Simulation summary

GeHf2O8Zr (Pmm2) by MACE-MPA-0 (machine-learned potential) → cell volume per atom 11.2 A^3/atom
AlGa2N6Sc3 (Cm) by DFT-r2SCAN → cell volume per atom 12.3 A^3/atom
Eu4Ga2Mg3Sn3 (P6_3/mmc) by PBE+U → cell volume per atom 28.0 A^3/atom
Sn5Ge7 (C2) by DFT (LDA) → cell volume per atom 23.4 A^3/atom
ZnTe (F-43m) by DFT-r2SCAN → cell volume per atom 28.6 A^3/atom; vs observed: volume = 28.22 Å³/atom (diffraction)
Mo2SSe3 (P3m1) by DFT (LDA) → cell volume per atom 18.9 A^3/atom
As3In5N2 (R3m), +1.6% uniaxial strain along [0001] by DFT-PBEsol → cell volume per atom 22.8 A^3/atom
NaNbO3 (R3c), -0.75% uniaxial strain along [0001] by DFT-PBE → cell volume per atom 12.3 A^3/atom; vs observed: unstrained NaNbO3 (R3c): volume = 11.93 Å³/atom (84 K, diffraction)
D022 Al3Ta by EAM (force field) → cell volume per atom 16.8 A^3/atom; vs observed: volume = 15.75 Å³/atom (293 K, diffraction)
GeSi15 (Amm2), -2.4% biaxial strain in the (010) plane by DFT-PBEsol → cell volume per atom 19.6 A^3/atom
AsI3 (R-3), at 1 GPa by rev-vdW-DF2 → cell volume per atom 34.8 A^3/atom; vs observed: AsI3 (R-3) at ambient pressure: volume = 40.19 Å³/atom (diffraction)
K4Cl3Br (Pmmm), +2.4% biaxial strain in the (010) plane by DFT (LDA) → cell volume per atom 25.9 A^3/atom
In2Sn (Fm-3m) by SevenNet-0 (machine-learned potential) → cell volume per atom 31.9 A^3/atom
MnFe2CoNi8 (Pmm2) by MACE-MPA-0 (machine-learned potential) → cell volume per atom 11.3 A^3/atom
O4SiTi (C2/m), +1.5% uniaxial strain along [010] by DFT-r2SCAN → cell volume per atom 10.1 A^3/atom
KS (P6_3/mmc) by SevenNet-l3i5 (machine-learned potential) → cell volume per atom 31.7 A^3/atom